First-principles data

compound	space group	case	theory	remark	result	lab value
ordered HfSnS₃.₅Se₀.₅	Cm, No. 8	-	SevenNet-0 (machine-learned potential)	-	energy of formation -0.96 eV per atom	-
Al4As3PO16	I-4	-	PBE+D3	-	theoretical smallest direct gap 4.472 eV	-
Ca2SbPO6	Fm-3m	at 12 GPa	MACE-MPA-0 (machine-learned potential)	-	volume 11.5 Å³ per atom	-
Ni₂ReSn	Fm-3m, No. 225	-	DFT-LDA	doubtful	volume 13.3 Å³ per atom	-
alpha-quartz GeO₂	-	+1.5% uniaxial strain along [11-20]	MACE-MPA-0 (machine-learned potential)	-	volume 14.5 Å³ per atom	unstrained GeO2 (P3221): volume = 13.53 Å³/atom (diffraction)
CaZrTa₂O₈	C2, No. 5	-1.5% biaxial strain in the (100) plane	GGA-PBEsol	-	longest distance from Zr to its first shell of neighbours 2.355 Å; strain normal to the (100) plane 1.015 %	-
TaVO₄	Pmmm, No. 47	-	r2SCAN meta-GGA	-	density 7.364 g/cm³; mean distance to the nearest neighbour 1.976 Å; lattice constant a 3.028 Å; lattice constant b 6.638 Å; lattice constant c 6.639 Å; mean distance from the V site to its 6 nearest neighbours 2.025 Å	-
Au₂Ni₃Sn₂	C2/m, No. 12	+1.5% uniaxial strain along [001]	PET-OMat-S (machine-learned potential)	-	energy relative to the unstrained cell 1.040 meV/atom; uniaxial stress, positive in tension 1.232 GPa	-
Mg₂GeHfO₆	Cc, No. 9	-	DFT-LDA	-	mean electron mass 0.41 electron masses	-
CsH2PO4	P21/m	-	GGA-PBEsol	-	lattice constant a 4.874 Å; lattice constant b 6.259 Å; lattice constant c 7.815 Å; density 3.317 g/cm³; mean distance to the nearest neighbour 1.470 Å; β of the conventional cell 105.1 °	a = 7.912, b = 6.383, c = 4.882 Å (295 K, on the paper's own axes), density = 3.2 g/cm³ (monoclinic)
ordered Cd₀.₇₅Zn₀.₂₅Se	Pm, No. 6	-	r2SCAN meta-GGA	-	shortest distance from Zn to its first shell of neighbours 2.460 Å; longest distance from Zn to its first shell of neighbours 2.516 Å	-
CdCl2-type NiCl2	R-3m	-	HSE06 hybrid DFT	-	theoretical band gap 4.10 eV	band gap = 4.7 eV (single crystal, 100 K, photoconductivity)
GeTi2O6	C222	-	r2SCAN meta-GGA	-	volume 18.8 Å³ per atom	-
Zr₆Co₇Al₁₆	Fm-3m, No. 225	-1% uniaxial strain along [001]	GGA-PBEsol	-	density of states within about 0.4 eV of the Fermi level 0.702 states/eV per atom; energy relative to the unstrained cell -0.546 meV/atom; uniaxial stress, positive in tension -0.575 GPa	-
TiTaCo₆	P4/mmm, No. 123	+1.5% uniaxial strain along [100]	SevenNet-0 (machine-learned potential)	-	energy relative to the unstrained cell 0.777 meV/atom; uniaxial stress, positive in tension 1.422 GPa	-
Cs₆OBr₄	R-3c, No. 167	-1.6% biaxial strain in the (0001) plane	HSE06+D3(BJ)	-	theoretical band gap 2.95 eV	-